We ran r²SCAN+rVV10 on the chromium molybdenum oxide CrMoO₆ (P4/mbm) (remark: doubtful: it includes the strain energy of another functional's geometry) and found that its formation energy from the elements is -1.62 eV/atom.
We ran DFT (PBE) on the strontium ruthenium tin oxide Sr₂RuSnO₆ (I4/m) (+0.5% (100) biaxial strain) (remark: not the ground state) and found that its mean atomic volume is 13.3 A^3/atom.
When Ni is calculated with PET-OMat-S (machine-learned potential), the Voigt–Reuss–Hill shear modulus is 93.10 GPa, the modulus of elasticity (Hill average) is 242.8 GPa, the C11 is 283.5 GPa, the C12 is 168.2 GPa, the C44 is 128.3 GPa and the Poisson's ratio (Voigt–Reuss–Hill average) is 0.304. Experiment gives it a shear modulus of 77 GPa, a Young's modulus of 206 GPa (fcc), a C11 of 261 GPa, a C12 of 147.3 GPa (cubic, single crystal, 298 K), a C44 of 124.7 GPa (fcc) and a Poisson's ratio of 0.32 (fcc, polycrystal).
We ran SCAN on the molybdenum manganese phosphide MoMnP₂ (P-3m1) (remark: doubtful: it includes the strain energy of another functional's geometry) and found that its formation energy from the elements is -0.55 eV/atom.
When the barium zirconium titanium oxide Ba₂ZrTiO₆ (P4/mmm) (+2% strain along the [001] axis, no transverse cell relaxation) is calculated with HSE06 hybrid DFT, the calculated energy band gap is 3.63 eV. In the lab, unstrained Ba2ZrTiO6 (alloy, Pm-3m) shows a band gap of 3.3 eV (diffuse reflectance).
When the zirconium titanium silicide ZrTi₃Si₈ (Amm2) (+1.6% axial strain in the [010] direction) is calculated with LAK, the calculated energy band gap is 0.00 eV.
We ran PW91 on the titanium tin sulfide TiSn₃S₈ (R-3m) and found that its directionally averaged hole effective mass (harmonic mean) is 0.994 m_e.
We ran PET-OMat-S (machine-learned potential) on FeCo2Ni (P4/mmm) and found that its B0 is 174 GPa.